Calculated properties

Calculations on NbMo4Si (niobium molybdenum silicide) (space group Amm2, no. 38) (+2% uniaxial strain along [001]) with BEEF-vdW yield a calculated band-gap energy of 0.00 eV.

With HSE06 hybrid DFT, we obtain for Ge2BiGaTe5 (space group Cm, no. 8) a me* of 0.14 mₑ.

With PET-OMat-S (machine-learned potential), we obtain for intermetallic TaIrRhZn (space group I-4m2, no. 119) (-0.75% uniaxial strain along [001]) a cell volume per atom of 15.0 Å^3/atom.

With SevenNet-l3i5 (machine-learned potential), we obtain for intermetallic SrAuZn2Sn (space group I4mm, no. 107) (remark: without LO-TO splitting) a top zone-centre optical mode of 129 cm-1.

Calculations on Sc2GaAl3 (space group Pmm2) with r2SCAN meta-GGA yield a density of states within about 0.2 eV of the Fermi energy of 0.356 states/eV per atom, a free-carrier plasma energy averaged over all directions of 4.651 eV and a direction-averaged ρλ of 15.56 10⁻¹⁶ Ω m².

With optB88-vdW, we obtain for SnPtSSe3 (space group P3m1) a density of states within about 0.2 eV of the Fermi energy of 0.142 states/eV per atom.

Measurements on Lu (P63/mmc) find a volume of 29.69 Å³/atom (diffraction). Calculations on hcp lutecium with HSE12 yield a cell volume per atom of 30.9 Å^3/atom.

Calculations on intermetallic TiRh2Al (space group P4/mmm, no. 123) with DFT (PBEsol) yield a cell volume per atom of 13.9 Å^3/atom.

With r2SCAN+SOC, we obtain for intermetallic ZrZnAg (space group I4mm, no. 107) a calculated band-gap energy of 0.00 eV.

With DFT (PBEsol), we obtain for NaAg3ZrSe4 (space group P-43m) (+1% biaxial strain in the (111) plane) a lowest zone-centre optic mode frequency (negative when imaginary) of 39.48 cm-1, a ⟨ε∞⟩ of 5.975 and a long-wavelength refractive index n∞ averaged over polarisation directions of 2.444.

Calculations on HfCo5 (space group Cmmm) with revTPSS (remark: doubtful: it includes the strain energy of another functional's geometry) yield a formation energy of -0.11 eV per atom.

Calculations on SrSiAs2 (space group I-42d, no. 122) with PET-MAD-S 1.6+D3(BJ) (machine-learned potential) yield a compression modulus of 53 GPa.

With DFT-LDA, we obtain for TeAsBr (space group P63mc, no. 186) a reciprocal of the direction-averaged inverse hole effective mass of 0.517 mₑ, a G_VRH of 19.50 GPa, a Young's modulus E in the Hill approximation of 48.94 GPa, an elastic constant C11 of 74.90 GPa and an elastic constant C12 of 24.65 GPa.

Calculations on Ga2PN (space group P4/mmm, no. 123) (+2.4% biaxial strain in the (001) plane, other dimensions held) with PET-OMAD-S (machine-learned potential) yield a strain energy of 13.45 meV per atom and an average in-plane stress (tensile positive) of 6.328 GPa.

Calculations on Te2Se (space group R3m, no. 160) with rev-vdW-DF2 yield a cell volume per atom of 30.9 Å^3/atom.

With r2SCAN meta-GGA, we obtain for In3AuSb4 (space group I-42m) a calculated density of 6.342 g/cm3, a nearest-neighbor distance averaged over all atoms of 2.738 angstrom, a cell length a of 6.366 angstrom, a c-axis lattice parameter of 13.29 angstrom and a mean distance between the gold site and the 4 closest atoms of 2.677 angstrom.

With SG4, we obtain for Y2Si3N6 (space group C2/m, no. 12) (remark: doubtful: it includes the strain energy of another functional's geometry) a formation energy of -1.13 eV per atom.

Calculations on NaAu (space group Fm-3m) with DFT (PBEsol) yield a cell volume per atom of 25.4 Å^3/atom.

With r2SCAN meta-GGA, we obtain for alpha-aluminum trifluoride (space group R-3c, no. 167) an elastic constant C44 of 89.23 GPa, an ω_max(Γ) of the simulation cell of 711.5 cm-1, a polycrystalline Poisson's ratio ν (Hill average) of 0.002, a polycrystalline longitudinal elastic wave velocity vl of 6.584 km/s, a polycrystalline shear wave velocity of 4.652 km/s and an elastic Debye temperature θD of 681.6 K.

With DFT (PBEsol), we obtain for MoAs (space group P-6m2) (-3% uniaxial strain along [0001]) a ρph(300 K) in the ab plane of 14.52 μΩ-cm, a c-axis electron-phonon resistivity at 300 K of 10.47 μΩ-cm, a λ of 0.241 and an electron MFP at 300 K of 9.369 nm.

Calculations on KLiS (potassium lithium sulfide) (space group P-6m2, no. 187) with DFT (PBEsol) (remark: doubtful) yield a reciprocal of the direction-averaged inverse hole effective mass of 1.145 mₑ.

Calculations on Mg5S4Te (space group R3m, no. 160) with r2SCAN meta-GGA yield a cell length a of 4.114 angstrom, a c-axis lattice parameter of 50.44 angstrom, a calculated density of 2.542 g/cm3 and a nearest-neighbor distance averaged over all atoms of 2.479 angstrom.

With r2SCAN meta-GGA, we obtain for intermetallic ZnAu2Sn (space group Fm-3m, no. 225) a cell volume per atom of 18.9 Å^3/atom.

Calculations on Mg2Y3Sc (space group P4/mmm) (-3% uniaxial strain along [100]) with HSE06 hybrid DFT yield a density of states within about 0.2 eV of the Fermi energy of 0.868 states/eV per atom.